## In5GaN6 (C222, #21)
DFT (PBEsol) results
lowest zone-center optical phonon frequency (negative if imaginary): 103.7 1/cm
mean κ_lat (T = 300 K): 62.60 W m-1 K-1
orientation-averaged phonon thermal conductivity at 300 K for isotopically pure material: 63.46 W m-1 K-1

## ZrGe2 (zirconium digermanide) (Cmcm, #63)
r2SCAN meta-GGA results
mean atomic volume: 18.3 Å^3/atom
experiment: volume 17.78 Å³/atom (diffraction)

## rock-salt magnesium selenide (Fm-3m, #225), -4.5% uniaxial strain along [111], other dimensions held
r2SCAN meta-GGA results
mean nearest-neighbour distance: 2.696 Å
minimum first-shell distance around Se: 2.696 Å
maximum first-shell bond length around selenium: 2.696 Å

## Fe2Ni (C2/m, #12)
HSE12s results
remark: doubtful
mean atomic volume: 12.7 Å^3/atom

## Cs3K2AgSb2 (R-3m, #166), -4.5% biaxial strain in the (0001) plane
HSE06 hybrid DFT results
calculated energy gap: 1.79 eV

## Ga3Al2N4P (R3m), +0.5% biaxial strain in the (10-10) plane
PET-OMAD-S (machine-learned potential) results
strain energy: 0.595 meV/atom
⟨σ∥⟩ (tension positive): 1.500 GPa

## LiTiRhPb (F-43m, #216), +0.5% uniaxial strain along [001]
r2SCAN meta-GGA results
mean atomic volume: 16.1 Å^3/atom

## CsAu (P-6m2)
HSE06 hybrid DFT results
mean atomic volume: 50.8 Å^3/atom
experiment: CsAu (Pm-3m): volume 38.60 Å³/atom (293 K, diffraction)